With hybrid DFT (HSE06), we obtain for RhMoTi3 in Cmcm a calculated energy gap of 0.0 eV. Calculations on the (100) surface of CdZn4O5 in I-4 (11.0 Å film) with DFT (r2SCAN) yield an electron affinity of 5.0 eV. Calculations on a Hf substitutional on Ta (site 1 of 2) in Cr3Ta4C7 in R3 (1 out of 8) with DFT (r2SCAN) yield an electronic density of states near the Fermi level (within about 0.4 eV) of 0.274 states/eV per atom, a spin polarisation of the electronic states near the Fermi level of 24.67 %, a net spin magnetization integrated over the cell of 14.91 Bohr magnetons and a largest local magnetic moment (spin contribution) of 2.385 Bohr magnetons. With PET-OMat-S (machine-learned potential), we obtain for a neutral Zr-on-Y antisite in Y2ZrInO in P4/mmm (30-atom cell, from the pure elements) a defect formation energy of 0.5 eV. Calculations on B substituting for Be in Be3ZnTe4 in P-43m (4.17% B) with DFT (PBEsol) yield a calculated largest Eg near the Fermi energy of 1.544 eV and a calculated electronic gap between occupied and empty levels of 0.000 eV. Calculations on a neutral O vacancy defect in PtZnLa2O6 in R-3 (30-atom host supercell) with hybrid DFT (HSE06) yield a calculated largest Eg near the Fermi energy of 2.768 eV and a calculated electronic gap between occupied and empty levels of 2.768 eV. With r2SCAN-L, we obtain for a W substitutional on vanadium (site 2 of 2) in InV4C2Sb in P-6m2 (1 out of 16) an electronic density of states near the Fermi level (within about 0.4 eV) of 0.791 states/eV per atom. With DFT (PBEsol), we obtain for a Ga substitutional on In (site 1 of 2) in In3Au13 in P-6m2 (1 out of 6) (remark: doubtful) an electronic density of states near the Fermi level (within about 0.4 eV) of 0.295 states/eV per atom. With HSE12s, we obtain for NiCoMo2Si2 in R3m a calculated energy gap of 0.0 eV. With hybrid DFT (HSE06), we obtain for a Ta substitutional on Y (site 4 of 4) in Y4Ba3O9 in R3 (x_Ta = 25%) a calculated largest Eg near the Fermi energy of 4.127 eV and a calculated electronic gap between occupied and empty levels of 0.208 eV. Measurements on undoped Y4Ba3O9 (R3) find a band gap of 5.59 eV (powder, diffuse reflectance). With MACE-MPA-0+D3(BJ) (machine-learned potential), we obtain for a neutral La vacancy defect in BiLaO3 in P2_1/c (40 atoms per supercell, pure elements as reference) a defect formation energy of 8.3 eV. With DFT (r2SCAN), we obtain for the (10-10) surface plane of VMoC2 in P-3m1 (thickness t = 9.9 Å) a surface energy of 2.1 J/m^2. Calculations on an In substitutional on Al (next to 1 N) in AlGa2NP2 in P3m1 (x_In = 25%) with DFT (LDA) yield a calculated electronic gap between occupied and empty levels of 0.000 eV. Calculations on an Ag substitutional on Pd in PdV6Sb in Pm-3 (1 out of 4) with DFT (PBEsol) yield an electronic density of states near the Fermi level (within about 0.4 eV) of 1.357 states/eV per atom, a net spin magnetization integrated over the cell of 0.000 Bohr magnetons and a largest local magnetic moment (spin contribution) of 0.000 Bohr magnetons. With hybrid DFT (HSE06), we obtain for a Nb substitutional on Ta (next to 12 Co, 1 Ta and 3 W) in Co8WTa3 in P3m1 (1 out of 9) a substitution energy of 0.3 eV. With DFT (r2SCAN), we obtain for CuFe4Hf5 in P4/mmm an E_form of -0.1 eV atom⁻¹. With HSEsol, we obtain for the (010) surface of ScInZnSe3 in P21/m (7.8 Å film) a calculated smallest direct gap of 2.054 eV. With N12, we obtain for the (110) surface plane of Nb2Ti2CN3 in P4mm (thickness t = 10.8 Å) a calculated energy gap of 0.0 eV. Calculations on Rh2W3MoTi6 in I4mm with PET-OMat-S (machine-learned potential) yield a volume per atom of 16 Å³ per atom. Calculations on NiCo3SiGe in Pmn2_1 with DFT (PBEsol) yield a cell length a of 3.696 Å, a b lattice parameter of 4.941 Å, a length of lattice vector c of 7.092 Å, a density ρ of 8.622 g/cm3, a ⟨dNN⟩ of 2.313 Å and a shortest interatomic contact of 2.294 Å. Calculations on a Sn substitutional on P (site 2 of 3) in Al2In4P3As3 in Pmm2 (1 out of 6) with DFT (PBEsol) yield a substitution energy of 1.8 eV. With DFT (PBEsol), we obtain for CuPdV2 in P4/mmm an electronic density of states near the Fermi level (within about 0.4 eV) of 1.012 states/eV per atom. With DFT (r2SCAN), we obtain for the (100) surface plane of Al4CoRu3 in I4/mmm (thickness t = 6.2 Å) a net magnetization of 0.2 μ_B/atom. With DFT (r2SCAN), we obtain for MoNb3N4 in P-6m2 a cell length a of 2.953 Å and a length of lattice vector c of 11.12 Å.